First-principles data

At the rigid-ion Morse (force field) level, GeO8Si2Sn in Pmmm, no. 47 (+2% equibiaxial strain in (001)) shows a mean atomic volume of 9.8 A^3/atom.
At the GGA-PBEsol level, GeSb2Te4 in R-3m, no. 166 (-1.5% strain applied along the [1-100] axis) shows a mean atomic volume of 28.8 A^3/atom.
At the SevenNet-l3i5 (machine-learned potential) level, O4SiTi in I41md, no. 109 shows a Hill-averaged shear modulus G_H of 120.3 GPa, a Hill-averaged Young's modulus of 307.9 GPa, a C11 of 419.0 GPa, a C12 of 40.57 GPa, a C13 of 182.0 GPa and a C33 of 521.7 GPa.
At the MACE-MPA-0 (machine-learned potential) level, 2H-AsGa (under +2.25% shear between [11-20] and [1-100]) shows a strain energy E_s of 1.134 meV atom⁻¹ and a shearing stress of 0.682 GPa.
At the r2SCAN+rVV10 level, AlBNP in P3m1 shows a mean atomic volume of 13.2 A^3/atom.
At the PET-OMat-S (machine-learned potential) level, Pt6Si2Ge in P-6 (remark: without LO-TO splitting) shows a highest-frequency Γ mode without LO–TO splitting of 353 cm^-1.
At the GGA-PBE level, Pt2Ru3 in I4/mmm, no. 139 (+1.6% equibiaxial strain in (001)) shows a density of states N(E) averaged over approximately E_F ± 0.2 eV of 1.204 states/eV per atom, a strain energy E_s of 10.01 meV atom⁻¹ and an average of the two in-plane principal stresses (tension taken as positive) of 6.740 GPa.
At the GFN1-xTB (tight binding) level, AlGa3N4 in P-43m, no. 215 (+1.6% biaxial strain in (001), no Poisson relaxation) shows a strain energy E_s of 4.348 meV atom⁻¹ and an average of the two in-plane principal stresses (tension taken as positive) of 3.256 GPa.
According to GGA-PBE, Hg5In3O4 in C2/m, no. 12 (under 5 GPa) has a crystallographic density D_x of 10.50 g/cc, an average nearest-neighbour interatomic distance of 2.226 Å and an average Hg-site bond length (2 nearest neighbors) of 2.374 Å.
According to r2SCAN+D4, IK3S in R3, no. 146 has a directional harmonic mean hole mass ⟨1/m_h*⟩⁻¹ of 1.718 m0, a Hill-averaged shear modulus G_H of 5.46 GPa, a Hill-averaged Young's modulus of 14.25 GPa, a C11 of 18.97 GPa and a C12 of 8.32 GPa.
At the PW91 level, TaVO5 in I4mm (on the lattice of TaNbO5) (remark: doubtful: the gap is so narrow that the bands may be crossed or inverted) shows a computed VBM–CBM gap of 0.06 eV.
At the r²SCAN level, Ba3O9SrTa2 in P63/mmc, no. 194 (-2.4% equibiaxial strain in (10-10)) shows a c-axis lattice parameter of 15.51 Å, a crystallographic density D_x of 6.864 g/cc, an average nearest-neighbour interatomic distance of 2.152 Å, a minimum first-shell distance around Ba of 2.757 Å and a maximum distance from Ba to its first-shell neighbors of 3.137 Å. Experimentally, unstrained Ba3O9SrTa2 (P63/mmc) has a = 6.079, c = 15.32 Å (diffraction).
At the rev-vdW-DF2 level, SiSnTe in P4/nmm, no. 129 shows a mean atomic volume of 26.4 A^3/atom.
At the GGA-PBE level, Al3MnNi4 in Im-3m, no. 229 shows a computed VBM–CBM gap of 0.00 eV.
At the r2SCAN+D3(BJ) level, BiSb3Se3Te3 in R3m (at 1.5 GPa) shows a relative volume change of -3.971 %.
At the GGA-PBE level, Al10MoW in P312, no. 149 (under 8 GPa) shows a mean atomic volume of 14.6 A^3/atom.
At the DFT-LDA level, GeSiZr in F222, no. 22 (remark: doubtful: it includes the strain energy of another functional's geometry) shows an enthalpy of formation of -0.63 eV atom⁻¹.
At the GGA-PBEsol level, SSeZn2 in P3m1, no. 156 (+2% equibiaxial strain in (0001)) shows a static ε_r of 9.9.
According to GGA-PBEsol, C2Ge4Si5Sn in Cm, no. 8 has a density of states N(E) averaged over approximately E_F ± 0.4 eV of 0.074 states/eV per atom.
At the optB88-vdW level, GeSiTi2 in P-6m2, no. 187 (-2.4% biaxial strain in (0001), no Poisson relaxation) (remark: without LO-TO splitting) shows a highest-frequency Γ mode without LO–TO splitting of 409 cm^-1.
According to optB88-vdW, AgBaBi in P63/mmc, no. 194 (under 1 GPa) has a mean atomic volume of 33.4 A^3/atom. When AgBaBi (P63/mmc) at ambient pressure is measured, the volume is 32.39 Å³/atom (diffraction).
According to SevenNet-0 (machine-learned potential), Ga2Ir2Sb2Y3 in C2/m, no. 12 has a mean atomic volume of 21.4 A^3/atom.
At the SevenNet-0+D3(BJ) (machine-learned potential) level, GeN4Si2 in Cc, no. 9 (+0.5% strain applied along the [010] axis) shows a strain energy E_s of 0.269 meV atom⁻¹ and a uniaxial tensile stress (negative in compression) of 1.684 GPa.
At the GGA-PBE level, NiPtRu2Si8 in R3m, no. 160 shows a mean atomic volume of 15.0 A^3/atom.
According to GGA-PBEsol, orthorhombic perovskite GeMgO3 has an enthalpy of formation of -2.18 eV atom⁻¹. In experiments on GeMgO3 (phase not stated), the formation enthalpy is -1208.3 kJ/mol (298 K).
According to HSE, a sheet of Pt3SSe5 has a computed lowest direct band-gap energy E_dir of 2.204 eV.
At the r²SCAN level, a sheet of BiInSeTe2 (remark: doubtful) shows an E_vac − E_VBM of 5.86 eV.
At the rev-vdW-DF2 level, B4C2Nb3Ta3 in P-3m1, no. 164 (remark: doubtful: it includes the strain energy of another functional's geometry) shows an enthalpy of formation of -0.68 eV atom⁻¹.
At the r²SCAN level, O6WYbZr in P4mm, no. 99 shows a density of states N(E) averaged over approximately E_F ± 0.2 eV of 0.651 states/eV per atom.
According to LAK, Ba2O6ScTa in Pmm2, no. 25 has a computed lowest direct band-gap energy E_dir of 2.276 eV. In experiments on Ba2O6ScTa (Fm-3m), the band gap is 4.66 eV (powder, diffuse reflectance).
According to GGA-PBEsol, W (-1.5% equibiaxial strain in (110)) has a mean atomic volume of 15.4 A^3/atom. Measurements on unstrained W (Im-3m) find a volume of 15.85 Å³/atom (diffraction).
According to r²SCAN, SnS2 in I-42d (remark: doubtful: it includes the strain energy of another functional's geometry) has an enthalpy of formation of -0.42 eV atom⁻¹. When SnS2 (P-3m1) is measured, the formation enthalpy is -40 kcal/mol (298 K).